formula & symmetry & case & observed & functional & result \\
\hline
AlGa$_{2}$InP$_{4}$ & No. 111 & +1% (001) biaxial strain, out-of-plane dimension fixed & - & MS2 & E$_{strained}$ − E$_{unstrained}$ 2.383 meV per atom; mean in-plane stress σ$_{∥}$ (positive = tensile) 1.832 GPa \\
Cd5S3Se2 & I-4m2 & +1% uniaxial strain along [001] & - & HSE06 & lowest ω$_{opt}$(Γ) (< 0 if imaginary) 38.67 cm-1 \\
Al$_{3}$CuNi$_{2}$Y$_{3}$ & No. 189 & - & - & PBEsol & formation energy -0.56 eV/atom \\
LaPd2Ga & P63/mmc & - & - & MACE-MPA-0 (machine-learned potential) & formation energy -0.86 eV/atom \\
HfCl$_{2}$IBr & No. 7 & - & - & LDA & incompressibility 17 GPa \\
GaZnMg$_{4}$ & No. 97 & - & - & PBEsol & lowest ω$_{opt}$(Γ) (< 0 if imaginary) 111.7 cm-1 \\
MgHg3S2Te2 & R3m & - & - & r2SCAN & lowest ω$_{opt}$(Γ) (< 0 if imaginary) 17.18 cm-1 \\
GaVO4 & Cmcm & - & - & PET-OMAD-S (machine-learned potential) & incompressibility 99 GPa \\
AlTa$_{3}$C$_{2}$ MAX phase & - & 16 GPa & AlTa3C2 (P63/mmc) at ambient pressure: volume = 13.32 Å³/atom (293 K, diffraction) & TM & volume 12.4 A^3/atom \\
AlYLaZn & No. 216 & - & - & PBEsol & Debye temperature Θ$_{D}$ from the average sound velocity 283.4 K \\
AlGaB$_{2}$N$_{4}$ & No. 160 & 9 GPa & - & PBEsol & calculated band gap 2.52 eV \\
AlCd$_{2}$CuS$_{4}$ & No. 82 & same cell size and shape as CuHg$_{2}$AlS$_{4}$ & - & HSE06 & calculated direct band gap 2.196 eV \\
CO$_{2}$ & No. 62 & 3 GPa & CO2 (Pa-3) at ambient pressure: volume = 14.82 Å³/atom (150 K, diffraction) & HSE06+D3 & volume 12.3 A^3/atom \\
ThCr2Si2-type Co$_{2}$SrSi$_{2}$ & No. 139 & biaxial ε$_{∥}$ = +0.5%, (001) plane & - & MACE-MPA-0 (machine-learned potential) & volume 16.8 A^3/atom \\
Cu$_{5}$Zr & No. 191 & - & - & r2SCAN & ρ × λ parallel to the c axis 7.024 10⁻¹⁶ Ω m² \\
Sc2Te2S & C2/c & - & - & PET-OMAD-S (machine-learned potential) & incompressibility 47 GPa \\